Compound	Space group	System	Method	Result	lab value
Au5SbS4	P-1	-	r²SCAN+rVV10	calculated direct band gap 1.44 eV	-
MnTiO$_4$	I4$_1$md, No. 109	-	HSE	calculated direct band gap 2.39 eV	-
Y$_2$SnSe$_4$	R$\bar{3}$m, No. 166	-	r²SCAN	calculated direct band gap 1.45 eV; calculated energy gap including spin-orbit interaction 1.36 eV	-
CsGaTe$_2$	C2/c, No. 15	-	r²SCANh	calculated direct band gap 2.53 eV; crystallographic density D$_x$ 4.53 g/cm3	-
LiMgVO$_4$	Cmcm, No. 63	-	HSE	calculated direct band gap 5.20 eV	band gap = 3.43 eV (powder, UV-Vis diffuse reflectance)
Mg$_2$Sc$_2$Se$_5$	P$\bar{1}$, No. 2	-	r²SCAN+rVV10	calculated direct band gap 2.06 eV	-
CoFe$_2$In$_3$GaO$_{10}$	R3m, No. 160	-	r²SCAN+U	calculated direct band gap 1.47 eV	-
Li$_3$MoO$_4$(OH)	P$\bar{1}$, No. 2	-	HSE	calculated direct band gap 4.55 eV; calculated energy gap including spin-orbit interaction 4.52 eV	-
Be$_2$SiO$_4$	I$\bar{4}$2d, No. 122	-	HSE	calculated direct band gap 8.12 eV	Be2SiO4 (R-3): band gap = 8.5 eV (single crystal, 300 K, estimate from VUV reflection and luminescence excitation spectra)
Zn$_3$TeO$_6$	Pna2$_1$, No. 33	-	r²SCAN	calculated direct band gap 1.91 eV	-
YMgCuAs$_2$	P3m1, No. 156	-	HSE	calculated direct band gap 1.84 eV; calculated energy gap including spin-orbit interaction 0.72 eV	-
InAl$_2$As$_3$	Imm2, No. 44	-	HSE	calculated direct band gap 1.89 eV	-
CuWF$_8$	P2$_1$, No. 4	-	r²SCAN+rVV10	calculated direct band gap 1.09 eV	-
LiAg4Fe3F14	R-3m	-	HSE	calculated direct band gap 2.19 eV	-
Mg5Nb2O10	P-1	no spin	r²SCAN	calculated direct band gap 4.50 eV	-
Cr$_2$V$_2$O$_2$(BO$_4$)(PO$_4$)	C2, No. 5	-	r²SCANh	calculated direct band gap 2.43 eV; crystallographic density D$_x$ 4.16 g/cm3; decomposition energy (negative if stable) 41 meV per atom	-
Au$_2$Ti$_2$O$_5$	P$\bar{1}$, No. 2	non-spin-polarized	r²SCAN+U	calculated direct band gap 1.18 eV	-
Mg4V3O7	R-3	-	r²SCANh	calculated direct band gap 3.05 eV; crystallographic density D$_x$ 4.52 g/cm3; decomposition energy (negative if stable) -16 meV per atom	-
PtSb$_4$Si$_4$Te$_{11}$	P1, No. 1	-	HSE	calculated direct band gap 0.27 eV	-
FeHf2ZrN5	C2/m	-	r²SCAN	calculated direct band gap 0.63 eV	-
BiB$_4$N$_4$	P2$_1$/c, No. 14	-	HSE	calculated direct band gap 0.13 eV; calculated energy gap including spin-orbit interaction 0.05 eV	-
MnGa2Cl8	Pc	-	r²SCAN+U+rVV10	calculated direct band gap 4.29 eV	-
PbCuO$_2$	Imma, No. 74	-	HSE	calculated direct band gap 2.60 eV	-
Mn$_4$(SeO$_3$)$_3$(TeO$_3$)	Pm, No. 6	-	r²SCAN+U	calculated direct band gap 3.62 eV; calculated energy gap including spin-orbit interaction 3.46 eV	-
Ba$_3$PbTe$_4$	Pm$\bar{3}$m, No. 221	-	HSE	calculated direct band gap 2.01 eV	-
Sr$_2$MgRhO$_6$	I4/m, No. 87	-	HSE	calculated direct band gap 1.12 eV; crystallographic density D$_x$ 5.49 g/cm3; decomposition energy (negative if stable) 51 meV per atom	-
Cs$_3$Bi$_2$Cu$_3$S$_6$	C2/m, No. 12	-	r²SCANh	calculated direct band gap 1.66 eV; crystallographic density D$_x$ 5.11 g/cm3; decomposition energy (negative if stable) 14 meV per atom	-
MgMoF$_8$	P4/mcc, No. 124	-	r²SCAN+rVV10	calculated direct band gap 2.55 eV	-
Li3FeN2	Ibam	-	r²SCAN	calculated direct band gap 1.81 eV	-
SnWSe5	P1	-	r²SCAN+rVV10	calculated direct band gap 0.14 eV	-
HgTeS3	R3c	-	HSE	calculated direct band gap 2.30 eV; calculated energy gap including spin-orbit interaction 2.25 eV	-
ScCrTaO$_7$	C2/c, No. 15	-	r²SCAN+rVV10	calculated direct band gap 2.35 eV	-